First-principles data

tetragonal Mn3Ag2Cu5 [P4/mmm], ε_biax = +1.6% in the (001) plane by PBEsol => density of states within about 0.2 eV of the Fermi energy 0.599 states/eV per atom, spin polarization P close to the Fermi level -51.41 %, maximum atom-resolved spin moment 3.431 μ_B
rhombohedral TaRu [R-3m] by PBEsol => density of states within about 0.2 eV of the Fermi energy 1.170 states/eV per atom, mean magnitude of the group velocity on the Fermi surface 4.297 10⁵ m/s
Lu2IrNi [Fm-3m], on the lattice of Dy2IrNi by PBE => density of states within about 0.2 eV of the Fermi energy 0.508 states/eV per atom, mean magnitude of the group velocity on the Fermi surface 6.242 10⁵ m/s, maximum atom-resolved spin moment 0.000 μ_B
monoclinic ScNb3 [P2/m], uniaxially strained by -1% along [100] by PBEsol => density of states within about 0.2 eV of the Fermi energy 1.319 states/eV per atom, σ (uniaxial, tension positive) -0.688 GPa
trigonal Al2NP [P3m1] by PBE+rVV10L => density of states within about 0.2 eV of the Fermi energy 0.259 states/eV per atom
PtNi3SiGe3 [Pm] by PBE => density of states within about 0.2 eV of the Fermi energy 0.326 states/eV per atom
rock-salt hafnium nitride by PBE => density of states within about 0.2 eV of the Fermi energy 0.312 states/eV per atom, mean magnitude of the group velocity on the Fermi surface 10.66 10⁵ m/s, polycrystalline shear modulus in the Voigt-Reuss-Hill approximation 154.6 GPa, isotropic Young's modulus in the Voigt–Reuss–Hill (VRH) scheme 389.5 GPa, C11 585.6 GPa, C12 112.7 GPa; vs lab value: shear modulus 202 GPa (cubic), Young's modulus 530 GPa (fcc), C11 679 GPa (295 K, neutron scattering), C12 119 GPa (295 K, neutron scattering)
beta-diniobium nitride, ε_biax = -1.2% in the (0001) plane by PBEsol => density of states within about 0.2 eV of the Fermi energy 0.378 states/eV per atom, E_strain 5.798 meV per atom, average in-plane stress (tensile positive) -6.128 GPa
tetragonal CaCdSn2 [P4/mmm], ε_biax = +1.2% in the (001) plane by RPBE => density of states within about 0.2 eV of the Fermi energy 0.404 states/eV per atom
orthorhombic SrMn2O3 [Cmmm] by revPBE => density of states within about 0.2 eV of the Fermi energy 0.366 states/eV per atom, spin polarization P close to the Fermi level -34.52 %, maximum atom-resolved spin moment 2.855 μ_B
tetragonal MgAlCH [P4/mmm], uniaxially strained by -1.5% along [110] by RPBE => density of states within about 0.2 eV of the Fermi energy 0.114 states/eV per atom, E_strain 1.156 meV per atom, σ (uniaxial, tension positive) -2.441 GPa
orthorhombic ordered Sn0.1Ge0.9 [Imm2] by LDA => density of states within about 0.2 eV of the Fermi energy 0.032 states/eV per atom